First-principles data

compound	symmetry	method	average volume per atom [Å³/atom]	observed
K2AgBiCl6	Fm-3m	r2SCAN+rVV10	30.0	-
zinc-blende ZnS	#216	DFT (r2SCAN)	19.6	volume = 19.84 Å³/atom (diffraction)
HfPd5Ge	P4/mmm	DFT (r2SCAN)	16.0	-
Re2FeSi	Imm2	DFT (r2SCAN)	12.9	-
CrB-type SrSi	#63	DFT (r2SCAN)	27.7	volume = 27.64 Å³/atom (diffraction)
Co$_{2}$BeSi	#225	DFT (r2SCAN)	9.4	-
Zr$_{4}$Al$_{3}$	#191	DFT (r2SCAN)	19.8	-
Co$_{2}$(PO$_{4}$)F	#9	r2SCAN+U	11.1	-
Sc$_{5}$SiTe$_{5}$	#12	r2SCAN+rVV10	26.1	-
Sm5In2Te2	Cmce	r2SCAN+rVV10	29.7	-
BaPb$_{3}$O$_{4}$	#190	r2SCAN+rVV10	20.3	-
IrBe$_{4}$Al	#216	DFT (r2SCAN)	9.4	-
PbMgO3	R-3	hybrid DFT (HSE06)	12.1	-
CdZn15Ga8O16N8	P1	B3LYP	12.3	-
perovskite TmVO$_{3}$	-	DFT (r2SCAN)	10.9	-
KCd$_{2}$Sb$_{2}$	#139	r2SCAN+rVV10	29.9	-
TmNiGa$_{4}$	#63	DFT (r2SCAN)	16.4	-
Ti5Rh6In	P2/m	r2SCAN+rVV10	14.9	-
In$_{2}$SiI$_{8}$	#12	r2SCAN+rVV10	41.0	-
Ir$_{7}$MoN$_{16}$	#1	DFT (r2SCAN)	9.3	-
ScFeSi	#62	r2SCAN+rVV10	15.3	-
alpha-NbPd$_{3}$	-	DFT (LDA)	14.6	volume = 15.01 Å³/atom (diffraction)
one-dimensional long-period superstructure PdCu$_{3}$	#123	DFT (r2SCAN)	12.4	PdCu3 (P4mm): volume = 12.61 Å³/atom (diffraction)
BiVO$_{4}$	#60	DFT (r2SCAN)	13.3	volume = 13.46 Å³/atom (diffraction)